Computed values

When Sn2TiS2Se4 (P3m1, no. 156) (uniaxial strain ε = +2% along [11-20]) is calculated with PBE+D3(BJ), the volume per atom is 23.2 A^3/atom.

We ran PBEsol on MgGeNP (P3m1, no. 156) (uniaxial strain ε = +2% along [11-20]) (remark: without LO-TO splitting) and found that its top zone-centre optical mode is 701 cm-1.

When ordered Hf0.8Zr0.2N (R-3m, no. 166) (biaxial ε_∥ = +3%, (010) plane) is calculated with PET-OMAD-S (machine-learned potential), the volume per atom is 11.9 A^3/atom.

When D022 niobium trialuminide (I4/mmm, no. 139) is calculated with PW91, the volume per atom is 16.1 A^3/atom.

When ordered In0.5Al1.5O3 (R3, no. 146) (biaxial ε_∥ = -1%, (0001) plane) is calculated with HSE06@PBE, the calculated smallest direct gap is 5.626 eV.

When h-boron nitride (P63/mmc, no. 194) (+3.6% [1-100] uniaxial strain, lateral dimensions fixed) is calculated with GW (G₀W₀@PBE), the calculated smallest direct gap is 4.881 eV. In the lab, BN (hexagonal (h-BN), P63/mmc) shows a smallest direct gap of 6.45 eV (film, doped, 300 K, photocurrent excitation spectroscopy).

When ordered Ga0.125Al0.875N (Pmm2, no. 25) (uniaxial strain ε = +1.5% along [001]) is calculated with r2SCAN+D4, the calculated smallest direct gap is 3.871 eV.

When Ge4Se3S (P-1) is calculated with PBE0@PBE, the calculated energy band gap is 1.93 eV. As measured, GeS0.25Se0.75 (alloy, Pnma) has a band gap of 1.27 eV (nanostructure, diffuse reflectance).